[r²SCAN] MgAlCH (P4/mmm), -0.75% uniaxial strain along [110]: N(E) within ~0.2 eV of EF = 0.065 states/eV per atom, ΔE vs. the undeformed cell = 0.283 meV/atom, stress along the uniaxial loading direction (positive for tension) = -1.154 GPa
[LDA] TaWS4 (P2/m): N(E) within ~0.2 eV of EF = 0.496 states/eV per atom
[r²SCAN] NbTa2Al6 (C222): N(E) within ~0.2 eV of EF = 0.636 states/eV per atom
[GGA-PBEsol] HfTa2Nb2N5 (I4mm), -1.6% biaxial strain in the (001) plane (remark: doubtful): N(E) within ~0.2 eV of EF = 0.327 states/eV per atom, ΔE vs. the undeformed cell = 15.30 meV/atom
[GGA-PBEsol] ScNi3 (Pm-3m): N(E) within ~0.2 eV of EF = 0.964 states/eV per atom, Fermi velocity averaged over the Fermi surface = 2.159 10⁵ m/s, DOS spin polarization near EF = -42.67 %, VRH shear modulus G = 79.10 GPa, Young's modulus E in the Hill approximation = 204.6 GPa, elastic tensor component C11 = 238.9 GPa
[SCAN] C15 SrIr2, +2% biaxial strain in the (001) plane, other dimensions held: N(E) within ~0.2 eV of EF = 1.073 states/eV per atom
[GGA-PBE] MnFeNi6 (P4/mmm), +2% biaxial strain in the (001) plane, other dimensions held: N(E) within ~0.2 eV of EF = 0.724 states/eV per atom, DOS spin polarization near EF = -46.29 %, maximum spin magnetic moment on a single atom = 3.440 Bohr magnetons, ΔE vs. the undeformed cell = 10.57 meV/atom, average of the two in-plane principal stresses (tension taken as positive) = 7.215 GPa
[LDA (VWN)+SOC] eta-Hf3N2 (R-3m): N(E) within ~0.2 eV of EF = 0.334 states/eV per atom
[GGA-PBEsol] NbN (Fm-3m): N(E) within ~0.2 eV of EF = 0.475 states/eV per atom, Fermi velocity averaged over the Fermi surface = 8.617 10⁵ m/s, VRH shear modulus G = 149.1 GPa, Young's modulus E in the Hill approximation = 389.5 GPa, elastic tensor component C11 = 727.2 GPa, elastic tensor component C12 = 139.2 GPa; vs observed: shear modulus 165 GPa (Voigt average of elastic constants measured by neutron scattering), Young's modulus 400 GPa (sound velocity), C11 608 GPa (295 K, neutron scattering), C12 134 GPa (295 K, neutron scattering)
[AM05] Au3CdSn (P3m1), +1.2% shear strain between [11-20] and [0001]: N(E) within ~0.2 eV of EF = 0.288 states/eV per atom
[LDA] Ni3Zn2Al (P4/mmm), +2.4% uniaxial strain along [110]: N(E) within ~0.2 eV of EF = 0.538 states/eV per atom
[GGA-PBEsol] AlB2-type TaB2 (P6/mmm): N(E) within ~0.2 eV of EF = 0.324 states/eV per atom, Fermi velocity averaged over the Fermi surface = 8.889 10⁵ m/s, VRH shear modulus G = 214.8 GPa, Young's modulus E in the Hill approximation = 526.2 GPa, elastic tensor component C11 = 625.7 GPa, elastic tensor component C12 = 148.4 GPa; vs observed: shear modulus 228 GPa (powder), Young's modulus 478 GPa (ceramic, 298 K, extrapolated to zero porosity)
[r²SCAN+rVV10] ScV2N2Br (P-6m2): N(E) within ~0.2 eV of EF = 0.703 states/eV per atom
[r²SCAN+rVV10+SOC] ZrSnSe3Te, 2D form, -1.5% biaxial strain in its plane: N(E) within ~0.2 eV of EF = 0.155 states/eV per atom, ΔE vs. the undeformed cell = 4.800 meV/atom, mean normal membrane stress (tension positive) = -1.225 N/m
[GGA-PBE] L10 MnGa: N(E) within ~0.2 eV of EF = 0.476 states/eV per atom, Fermi velocity averaged over the Fermi surface = 5.171 10⁵ m/s, DOS spin polarization near EF = -27.63 %, maximum spin magnetic moment on a single atom = 2.529 Bohr magnetons
[optB88-vdW] ScInTe2H2 (Pmm2) (remark: doubtful: the k-mesh, or the interpolation on it, may be too coarse): N(E) within ~0.2 eV of EF = 0.228 states/eV per atom
[GGA-PBEsol] GeScInSe4 (I-4m2): N(E) within ~0.2 eV of EF = 0.216 states/eV per atom
[r²SCAN] HfSi3C2Ge2 (P3m1): N(E) within ~0.2 eV of EF = 0.316 states/eV per atom
[GGA-PBEsol] Cu2Mn2AsPb (P4mm): N(E) within ~0.2 eV of EF = 0.477 states/eV per atom, DOS spin polarization near EF = -30.79 %, maximum spin magnetic moment on a single atom = 3.692 Bohr magnetons
[GGA-PBE] fcc Al: N(E) within ~0.2 eV of EF = 0.392 states/eV per atom, Fermi velocity averaged over the Fermi surface = 14.95 10⁵ m/s, VRH shear modulus G = 31.48 GPa, Young's modulus E in the Hill approximation = 83.31 GPa, elastic tensor component C11 = 114.4 GPa, elastic tensor component C12 = 60.73 GPa; vs observed: shear modulus 26 GPa (bulk), Young's modulus 69 GPa (bulk), C11 106.9 GPa (fcc, single crystal), C12 61.3 GPa (fcc)
[TPSS] PtPdSi2 (Pmn2_1), -1% biaxial strain in the (001) plane: N(E) within ~0.2 eV of EF = 0.283 states/eV per atom
[GGA-PBEsol] Fe2PCl, 2D form: N(E) within ~0.2 eV of EF = 0.761 states/eV per atom, DOS spin polarization near EF = -10.87 %, maximum spin magnetic moment on a single atom = 2.055 Bohr magnetons
[GGA-PBE] Hf2AlN3 (Immm), at 12 GPa: N(E) within ~0.2 eV of EF = 0.224 states/eV per atom
[rSCAN] 2H-NbS2, at 2 GPa: N(E) within ~0.2 eV of EF = 0.826 states/eV per atom